Computed values

| Crystal | Symmetry | experiment | Theory | Shear modulus [GPa] | Young's modulus [GPa] |
|---|---|---|---|---|---|
| Sc3Co2Ga9 | Immm | - | r²SCAN | 70 | 172 |
| Ga8SiO14 | Pmc21 | - | r²SCAN | 51 | 130 |
| Mn2ZnN | Cmcm | - | r²SCAN | 76 | 183 |
| CaLaMnNbO6 | Pc | - | r2SCAN+U | 65 | 171 |
| Ca7SiN6 | Pbcn | - | r²SCAN | 59 | 145 |
| BiZr4Te3 | Pmmn | - | r²SCAN | 28 | 67 |
| B2 TiCo | Pm-3m | shear modulus = 54 GPa, Young's modulus = 143 GPa | r²SCAN | 90 | 227 |
| Rh2Ag | P-3m1 | - | r²SCAN | 82 | 216 |
| NbP (niobium phosphide) | I41md | - | r²SCAN | 117 | 292 |
| Te5O4F22 | I41/a | - | r²SCAN | 4 | 9 |
| Cu7Ag | Fm-3m | - | r²SCAN | 52 | 140 |
| Zr3S4 | Cmmm | - | r²SCAN | 52 | 133 |